DFT results

Sr2BiFeO6 (C2/m); DFT (r2SCAN); D_calc: 6.73 g/cc; decomposition energy ΔEd (compound minus competing phases): 25 meV atom⁻¹; E_coh: 4.87 eV per atom
Li2Pt(OH)6 (No. 147); r2SCAN+D4; formation energy: -1.26 eV per atom
Y2Pt3Si (No. 11), pair: Pt Si; PET-MAD, in a cluster expansion on structures that the potential relaxed and DFT didn't; energy of ordering from the cluster expansion of a machine-learned force field: 58 meV atom⁻¹
Mn2V3F12 (No. 5); r2SCAN+U; formation energy: -3.01 eV per atom
NiZn2Ga2 (No. 224); DFT (r2SCAN); magnetization M: 0.00 μB per atom
FeCo2Ir5 (No. 139); DFT (r2SCAN); formation energy: -0.01 eV per atom
CdHfBr6 (R-3); HSE06+D3; formation energy: -1.28 eV per atom
YTaOs (No. 129); DFT-PBE; volume: 22.3 A^3/atom
Ca2FeH6 (No. 225); DFT-PBE; magnetization M: 0.00 μB per atom
CdI2-type MnI2; r2SCAN+U+rVV10, by a search for non-collinear orders; total magnetic moment allowing for noncollinear order: 0.00 μB per formula unit
Ba2BiI (No. 166); a learned potential, quasi-harmonic to first order, on a structure that the potential relaxed and DFT didn't; orientationally averaged coefficient of linear thermal expansion α at 300 K from a machine-learned interatomic potential: 19.7 ppm/K; Grüneisen γ (300 K, ML potential): 1.37; constant-volume temperature derivative of pressure at 300 K from a machine-learned force field: 1.24 MPa/K; MLIP-predicted coefficient of thermal expansion αa at 300 K: 15.1 ppm/K; coefficient of thermal expansion in the b direction at 300 K calculated with a machine learning interatomic potential: 15.1 ppm/K; αc (300 K, MLIP): 28.8 ppm/K
FeMoO(PO4) (Pnma); r2SCAN+U; degree of spin polarisation of a current flowing in the best direction: 0.0 %; maximum altermagnetic spin splitting: 0.00 eV; average altermagnetic (AM) splitting of opposite-spin bands: 0.000 eV; energy by which the lowest altermagnetic ordering is favored over its best non-AM competitor: -16.4 meV per magnetic atom
Mn2InSbTe (No. 107); DFT (r2SCAN); formation energy: -0.27 eV per atom
SrSnCl4 (Pmc21); hybrid DFT (HSE06); calculated smallest direct band-gap energy Eg,dir: 4.27 eV
Co3S4 (No. 164); DFT (r2SCAN); formation energy: -0.42 eV per atom [expt.: Co3S4 (cubic, Fd-3m): formation enthalpy = -359 kJ/mol (298 K)]
Tl2PtCl6 (No. 225); DD-r2SCANH with spin-orbit coupling; calculated electronic band gap: 3.30 eV
LiH4BO4 (No. 5); vdW-DF-cx; volume: 7.9 A^3/atom [expt.: LiH4BO4 (Pbca): volume = 7.76 Å³/atom (120 K, diffraction)]
NiScAsO6 (No. 149), element: Li; r2SCAN+U; average lithium insertion voltage: 3.08 V; theoretical specific capacity for lithium insertion: 95 mAh/g
4H-BaRuO3 (No. 194); DFT (r2SCAN); maximum magnetic moment on an individual atom: 0.94 μ_B; saturation magnetisation μ_0M_s: 0.00 T; unsigned degree of spin polarisation at EF: 0.0 %; FM stabilisation energy against the most favourable competing order: -9 meV per magnetic atom [expt.: BaRuO3 (3C cubic perovskite, Pm-3m): saturation moment per atom = 0.16 μB]
GdCu2NiO6 (No. 2); DFT (r2SCAN); calculated electronic band gap: 0.73 eV
FeO (No. 2); r2SCAN+U; formation energy: -1.25 eV per atom [expt.: FeO (Fm-3m): formation enthalpy = -266.52 kJ/mol (298 K)]
LiLa(CO3)2 (No. 15); r2SCAN+rVV10; formation energy: -2.38 eV per atom
RbVMo2O8 (No. 164); hybrid DFT (HSE06); calculated smallest direct band-gap energy Eg,dir: 2.53 eV
Ti4Ta3V (No. 229); DFT (r2SCAN); volume: 17.3 A^3/atom
TlI7 (No. 10); r2SCAN+rVV10; magnetization M: 0.00 μB per atom
VOsSi (No. 62); DFT (r2SCAN); magnetization M: 0.00 μB per atom
YCuSb2 (P4/nmm); DFT (r2SCAN); incompressibility: 76 GPa
LuCl3 (No. 12); hybrid DFT (HSE06); calculated smallest direct band-gap energy Eg,dir: 6.52 eV
Li2Fe3Ni9Si4P3 (No. 174); DFT (r2SCAN); FM stabilisation energy against the most favourable competing order: 15 meV per magnetic atom
KNa3Cl4 (No. 221); r2SCAN0; magnetization M: 0.00 μB per atom
Fe6ZnGa (P-6m2); DFT (r2SCAN); D_calc: 8.03 g/cc; decomposition energy ΔEd (compound minus competing phases): 50 meV atom⁻¹; E_coh: 4.06 eV per atom; density of states at the Fermi level: 0.67 per eV per atom
MnBO3 (No. 62); r2SCAN+U; D_calc: 4.05 g/cc; decomposition energy ΔEd (compound minus competing phases): 57 meV atom⁻¹